| Formula | Symmetry | Case | experimental value | Functional | Remark | Static ε_r |
|---|---|---|---|---|---|---|
| sulvanite-type Cu₃TaSe₄ | P4̄3m | uniaxially strained by +2.4% along [111], zero transverse strain | - | r²SCAN | - | 6.7 |
| tetragonal InGa₂N₃ | I4̄m2 | - | - | GGA-PBEsol | doubtful | 12.3 |
| α-PtO₂ | P3̄m1 | biaxially strained by +2.4% in the (0001) plane | - | PBE+D3(BJ) | - | 11.9 |
| tetragonal ZnSe | P4/nmm | - | ZnSe (cubic, F-43m): static permittivity = 9.1 (300 K) | PBE+D3(BJ) | - | 12.7 |
| monoclinic HfO₂ | P2₁/c | at a pressure of 3 GPa | HfO2 (monoclinic, P21/c) at ambient pressure: static permittivity = 17 | GGA-PBEsol | - | 17.1 |
| CdZnAl4O8 | F-43m | - | - | GGA-PBEsol | - | 9.3 |
| monoclinic ordered Sc₀.₂₅Ga₀.₂₅Al₀.₅N | Pm | - | - | GGA-PBEsol | - | 10.6 |
| trigonal ordered Ga₀.₇₅Al₀.₂₅N | P3m1 | -1% uniaxial deformation along [0001] | - | GGA-PBE | - | 10.2 |
| trigonal Al₅InSb₆ | P31m | - | - | r²SCAN | doubtful | 12.0 |
| rhombohedral InAlO₃ | R32 | - | - | GGA-PBEsol | - | 13.1 |
| half-Heusler TaFeSb | F4̄3m | +1.5% uniaxial deformation along [110] | - | GGA-PBE | - | 37.2 |
| ZrO2 | P42/nmc | +1.2% uniaxial strain along [110] | unstrained ZrO2 (tetragonal, P42/nmc): static permittivity = 26 (ceramic, 298 K, at 100 kHz) | GGA-PBEsol | - | 57.4 |
| 2H-AlP | - | biaxially strained by +2% in the (0001) plane | unstrained AlP (F-43m): static permittivity = 9.8 (compilation) | revPBE+D3(BJ) | - | 10.3 |
| trigonal Al₃P₂As | P3m1 | uniaxially strained by +1% along [0001], zero transverse strain | - | GGA-PBEsol | - | 10.9 |
| rhombohedral Sr₂NCl | R3̄m | - | - | GGA-PBE | - | 15.9 |
| tetragonal NaMgAs | P4/nmm | -0.5% uniaxial deformation along [100] | - | GGA-PBEsol | doubtful | 16.7 |
| tetragonal InGa₃Al₂N₆ | P4̄m2 | biaxially strained by +1.5% in the (001) plane | - | GGA-PBE | - | 11.1 |
| orthorhombic ordered Sc₀.₅In₀.₅N | Pmn2₁ | +1.6% uniaxial deformation along [001] | - | GGA-PBEsol | - | 12.5 |
| Ga4P3As | Amm2 | at 3 GPa | - | GGA-PBE | - | 13.0 |
| hexagonal LaBr₃ | - | biaxially strained by -2.4% in the (0001) plane | - | GGA-PBEsol | - | 9.6 |
| wurtzite GaN | P63mc | - | static permittivity = 9 (300 K) | r²SCAN | - | 9.9 |
| monoclinic ordered Ba₀.₅Ca₀.₅Mg₂As₂ | P2/m | (001) biaxial strain, ε_∥ = -2.4%, ε_⊥ = 0 | - | GGA-PBEsol | doubtful | 15.5 |
| hexagonal ordered W₀.₅Mo₀.₅SSe | P6̄m2 | biaxially strained by -1.5% in the (0001) plane | - | PBE+D3(BJ) | - | 13.3 |
| orthorhombic tridymite (SiO₂) | C222₁ | - | SiO2 (amorphous): static permittivity = 3.9 (298 K) | r2SCAN+D3(BJ) | - | 3.9 |